Calculated properties

HSE06 hybrid DFT run on hexagonal Ca2RuGa3 (P6_3/mmc) (remark: doubtful: it includes the strain energy of another functional's geometry) finished: formation energy = -0.5 eV per atom
DFT (PBEsol) run on tetragonal RuRh2Pd (P4/mmm) finished: formation energy = 0.0 eV per atom
r2SCAN meta-GGA run on monoclinic Y4CuIn (P2_1/m) finished: formation energy = -0.3 eV per atom
rMS-RPBEl run on orthorhombic AlOCl (Pca2_1), sheet, 1-layer (remark: doubtful: it includes the strain energy of another functional's geometry) finished: formation energy = -2.3 eV per atom
mBEEF run on CaAuCuGe2 (I-4m2) (remark: doubtful: it includes the strain energy of another functional's geometry) finished: formation energy = -0.5 eV per atom
DFT (PBEsol) run on rhombohedral Nb3V3IrAu (R3) finished: formation energy = -0.3 eV per atom
r2SCAN meta-GGA run on orthorhombic Mn2Ni10Al3Ga (Amm2) (remark: doubtful: it includes the strain energy of another functional's geometry) finished: formation energy = -0.4 eV per atom
r2SCAN meta-GGA run on rhombohedral Cd3Zn2Se2Te3 (R3m) finished: formation energy = -0.6 eV per atom
PET-OMat-S (machine-learned potential) run on Ba2SiTe4 (P21/m) finished: formation energy = -1.1 eV per atom
r2SCAN-L run on monoclinic Ga2B3N3As2 (Cm) (remark: doubtful: it includes the strain energy of another functional's geometry) finished: formation energy = -0.1 eV per atom
DFT (PBEsol) run on Cu2HgGeTe3S (Cm) finished: formation energy = -0.1 eV per atom
LAK run on hexagonal Zr3Ti3Ge2P (P-62m) (remark: doubtful: it includes the strain energy of another functional's geometry) finished: formation energy = -0.9 eV per atom
OFR2 run on rhombohedral Sc8ZrN6 (R-3) (remark: doubtful: it includes the strain energy of another functional's geometry) finished: formation energy = -1.8 eV per atom
rSCAN run on orthorhombic Mg2ZnCdS3Se (Amm2) finished: formation energy = -1.2 eV per atom
PET-OMat-S (machine-learned potential) run on rhombohedral YScSe2 (R3m) finished: formation energy = -1.7 eV per atom
HSE06 hybrid DFT run on orthorhombic Ti3MoRh (Cmcm) (remark: doubtful: it includes the strain energy of another functional's geometry) finished: formation energy = -0.5 eV per atom
DFT (PBEsol) run on RbKCdO2 (I4mm) finished: formation energy = -1.1 eV per atom
DFT-LDA run on tetragonal BaGeAs2 (I-42d) (remark: doubtful: it includes the strain energy of another functional's geometry) finished: formation energy = -0.6 eV per atom
r2SCAN-L run on Nb3N (Pnma) (remark: doubtful: it includes the strain energy of another functional's geometry) finished: formation energy = -0.7 eV per atom
PET-OMat-S (machine-learned potential) run on Mn3Co3Si2 (R3m) finished: formation energy = -0.4 eV per atom
optB86b-vdW run on monoclinic MnPdCo3Ni3 (Pm) (remark: doubtful: it includes the strain energy of another functional's geometry) finished: formation energy = 0.1 eV per atom
DFT (PBEsol) run on monoclinic Zr4Ir4Si3Ge (Pm) finished: formation energy = -1.1 eV per atom
WC run on Cu2ZnSnS4 (Pmn21) finished: formation energy = -0.5 eV per atom [experimental value: Cu2ZnSnS4 (I-4): formation enthalpy -467.6 kJ/mol]
HSE06 hybrid DFT run on monoclinic BeZn2Te2Se (Cm) finished: formation energy = -0.6 eV per atom